crystal, symmetry, method, result, experiment
Co3H, P63/mmc, "r²SCAN+DMFT at 600 K with a fixed double counting, paramagnetic, from the conductivity under 0.5 eV", "ħω_p (DMFT, σ(ω) integrated from 0 to 0.5 eV) 5.71 eV", -
Hf4 Mg1 N5, I4/m, r2SCAN meta-GGA, ρph(300 K) along the best-conducting direction (r2SCAN) 11.45 μΩ·cm, -
Si3 Ti5, P63/mcm, r2SCAN meta-GGA, ρ_calc 4.38 g/cc; decomposition energy (negative if stable) -38 meV per atom; cohesive energy 5.47 eV per atom; electronic density of states at the Fermi level N(EF) 0.49 per eV per atom, density 4.32 g/cm³ (pycnometry)
La1 Zn4, Cmcm, r2SCAN meta-GGA, V/N 19.1 Å³ per atom, "volume 20.01 Å³/atom (296 K, diffraction)"